Simulation summary

According to r²SCAN+D3(BJ), orthorhombic HgO has a computed band gap of 1.37 eV. In the lab, it shows a band gap of 1.9 eV (powder).
According to r2SCAN meta-GGA, FeCo2Pb [Fm-3m] (on the lattice of FeCo2Ga) has a magnetic moment per atom of 1.46 μB/atom.
At the rev-vdW-DF2 level, trigonal HfPt<sub>2</sub>S<sub>2</sub>Se<sub>4</sub> [P3m1, No. 156] shows a formation energy per atom of -0.77 eV/atom.
At the SevenNet-0 (machine-learned potential) level, trigonal WTaSi<sub>4</sub>C<sub>6</sub> [P3m1, No. 156] shows a lowest ω<sub>opt</sub>(Γ) (< 0 if imaginary) of 49.53 cm⁻¹.